First-principles data

crystal & symmetry & system & theory & remark & volume [Å³/atom] & experiment \\
\hline
Nb5W2 & R-3m & - & HISS & - & 17.2 & - \\
MnNi & Cmmm & - & MEAM (force field) & - & 11.7 & MnNi (P4/mmm): volume = 11.89 Å³/atom (diffraction) \\
IrGe & P63mc & - & HSE06 hybrid DFT & - & 20.6 & IrGe (Pnma): volume = 15.37 Å³/atom (diffraction) \\
LaZr & Pm-3m & - & vdW-DF3-opt2 & - & 27.5 & - \\
GdOH & R-3m & +3% biaxial strain parallel to (0001) & MACE-MPA-0 (machine-learned potential) & - & 13.8 & - \\
C7Br9N & Fdd2 & - & rVV10 & - & 22.6 & - \\
CrCo3 & Pmmm & - & r2SCAN meta-GGA & doubtful & 10.9 & - \\
CoPd3GeSi3 & Pm & - & PET-OMat-S (machine-learned potential) & - & 14.6 & - \\
Zr3AlN & Cmcm & - & GGA-PBEsol & - & 17.1 & - \\
Mg3HgZn2S6 & P1 & P1 order with 50% unlike pairs & PET-MAD-S 1.6 (machine-learned potential) & - & 22.2 & - \\
BaMnAs & P4/nmm & under 4.5 GPa & BLYP & doubtful: it relaxed to a cell whose proportions differ from the given one's by over 8% & 24.6 & - \\
Mn3Sn & Pm-3n & - & GGA-PBEsol & not the ground state & 13.1 & Mn3Sn (P63/mmc): volume = 15.77 Å³/atom (diffraction) \\